HSE06 run on SrMg₂Al₂N₄ (P4/m) finished: electronic permittivity = 4.66, lowest optical vibration at Γ = 46 cm⁻¹, highest vibration at Γ, with the longitudinal shift = 868 cm⁻¹
r²SCAN run on Nb₅C₄N (C2/m) finished: bulk modulus = 307 GPa
r²SCAN run on Be₂GeO₄ (Pc) finished: shear modulus = 84 GPa, Young's modulus = 208 GPa
r²SCAN run on RhCuSi (Pnma), (1 0 1)-oriented surface finished: work function = 4.81 eV
r²SCAN run on Ta₃Os (Pm-3n), (1 1 1)-oriented surface finished: surface energy = 3.15 J/m²
r²SCAN run on AgGaAlP₅ (I-4) finished: energy of formation = -0.26 eV per atom
HSE06 run on Hf₄WO₁₁ (C2), temperature: 300 finished: lattice thermal conductivity along c at 300 K by the Boltzmann equation in HSE06 = 5.27 W/(m K)
HSE06 run on double perovskite tricalcium tungstate finished: volume = 12.9 Å³ per atom [expt.: volume = 12.91 Å³/atom (diffraction)]
r²SCAN run on Sc6Si10O29 (P-1) finished: density = 3.26 g/cm³, energy above competing phases = 27 meV/atom, cohesive energy = 6.71 eV/atom
r²SCAN run on SrSnV₂WO₁₁ (Cc) finished: shear modulus = 34 GPa, Young's modulus = 85 GPa
r²SCAN run on ordered CuGa₀.₄Al₀.₆O₂ (R-3m) finished: density = 5.63 g/cm³, energy above competing phases = 9 meV/atom, cohesive energy = 5.18 eV/atom
PBEsol, from the optical spectrum run on Pr₂CuSn₄ (Pnma), wavelength: 633, thickness: 10 finished: plasma energy of the free electrons = 3.38 eV
r²SCAN+rVV10 run on InPb₃Bi (Cm), (4 2 -3)-oriented surface finished: surface energy = 0.50 J/m²
r²SCAN run on Ba₂Ge₃O₈ (P-3) finished: bulk modulus = 86 GPa
r²SCAN run on OsGaAl (Fdd2) finished: density = 11.42 g/cm³, energy above competing phases = 22 meV/atom, cohesive energy = 5.25 eV/atom
Boltzmann equation in PET-OMat, on a structure that the potential relaxed and DFT didn't run on NiSnGe₂O₇ (P1), temperature: 300 finished: mean lattice thermal conductivity at 300 K by the Boltzmann equation in a learned potential = 4.21 W/(m K), lattice thermal conductivity in its best direction at 300 K by the Boltzmann equation in a learned potential = 4.95 W/(m K), lattice thermal conductivity in its worst direction at 300 K by the Boltzmann equation in a learned potential = 3.02 W/(m K), ratio of the best direction's lattice thermal conductivity to the worst's at 300 K by the Boltzmann equation in a learned potential = 1.64, mean lattice thermal conductivity with one isotope of each element at 300 K by the Boltzmann equation in a learned potential = 4.24 W/(m K), mean width of the phonons, as a share of their frequency, at 300 K by the Boltzmann equation in a learned potential = 2.40 %
r²SCAN run on CrTiN₂ (I4₁/amd) finished: density = 5.76 g/cm³, energy above competing phases = 32 meV/atom, cohesive energy = 5.81 eV/atom, states at Fermi level = 0.25 per eV per atom
r²SCAN+U run on Nb₃V₃O₈ (P2₁/m) finished: largest atomic moment = 2.19 μB, magnetisation = 0.00 T, lead of parallel spins over the best other order = -84.8 meV per magnetic atom
r²SCAN run on Sc2S3 (P63/m), (21-30) surface finished: surface energy = 0.58 J/m²
r²SCAN run on ordered Sc₃Ru₄In₀.₈Ga₀.₂ (I4/m), (1 0 1)-oriented surface finished: surface energy = 1.87 J/m²
r²SCAN+rVV10 run on RhPS (Pca21) finished: net moment = 0.00 μB per atom
r²SCAN run on Y₂S₃ (diyttrium trisulfide) (C2/m) finished: density = 3.48 g/cm³, energy above competing phases = 36 meV/atom, cohesive energy = 5.79 eV/atom [expt.: Y2S3 (P21/m): cohesive energy = 5.91 eV per atom (heats of formation); Y2S3 (δ, P21/m): density = 3.87 g/cm³]
r²SCAN run on Dy2IrAu (Fm-3m) finished: phonon-limited resistivity at 300 K along the best direction in r2SCAN = 13.89 μΩ cm, ratio of the highest to the lowest resistivity by direction in r2SCAN = 1.00, phonon-limited resistivity at 77 K by Ziman's formula in r2SCAN = 3.13 μΩ cm, rise of the phonon-limited resistivity with temperature at 300 K in r2SCAN = 0.340 % per K, Drude lifetime of the electrons at 300 K in r2SCAN = 10.4 fs, plasma energy in r2SCAN = 5.83 eV
r²SCAN+U run on Ba2Sr4PbFe4O10Br6 (P-4m2) finished: largest atomic moment = 3.80 μB, magnetisation = 0.00 T, lead of parallel spins over the best other order = -271 meV per magnetic atom